With PW91, we obtain for SnSi2C3 (space group P3m1) a cell volume per atom of 12.6 Å3/atom. With PET-OMat-S (machine-learned potential), we obtain for CuAl7 (space group C2/m) (-2.4% biaxial strain in the (001) plane) a cell volume per atom of 15.4 Å3/atom. With revPBE, we obtain for Ga3P2As (space group I-4m2) a cell volume per atom of 22.6 Å3/atom. Calculations on GeSi2O6 (space group C222) ((100) biaxial strain, ε = +3.6%) with rigid-ion Morse (force field) yield a cell volume per atom of 15.4 Å3/atom. Calculations on rock-salt LaTe (space group Fm-3m) with PBE+D3 yield a cell volume per atom of 33.3 Å3/atom. As measured, LaTe (Fm-3m) has a volume of 33.32 Å³/atom (diffraction). Calculations on RuRhCo2 (space group P3m1) ((0001) biaxial strain, ε = -0.75%) with LDA yield a cell volume per atom of 11.7 Å3/atom. Calculations on PdNiS2 (space group Pmm2) with PET-OMat-S (machine-learned potential) yield a cell volume per atom of 17.5 Å3/atom. With LAK, we obtain for ordered HgSe0.75Te0.25 (space group Cm) a cell volume per atom of 33.1 Å3/atom. Calculations on Ti2TaWN4 (space group P3m1) ((0001) biaxial strain, ε = -3%) with PBEsol yield a cell volume per atom of 9.5 Å3/atom. With PBEsol, we obtain for CuIn (space group R-3m) a cell volume per atom of 17.4 Å3/atom. Calculations on VSeO4 (space group P21/c) (alternating spin-up and spin-down (010) planes) with r2SCAN yield a cell volume per atom of 12.9 Å3/atom. With r2SCAN, we obtain for ordered HgS0.5Se0.5 (space group R3m) a cell volume per atom of 28.0 Å3/atom. With PBE+D4, we obtain for Ga2PN (space group P-4m2) (2 GPa) a cell volume per atom of 15.3 Å3/atom. With PET-OMat-S (machine-learned potential), we obtain for Nb2Ru3 (space group R-3m) a cell volume per atom of 15.6 Å3/atom. With LDA, we obtain for TaMo2CrN4 (space group P3m1) (9 GPa) (remark: doubtful) a cell volume per atom of 9.3 Å3/atom. With SevenNet-0 (machine-learned potential), we obtain for Tl3BiF6 (space group Fm-3m) (1 GPa) a cell volume per atom of 22.9 Å3/atom.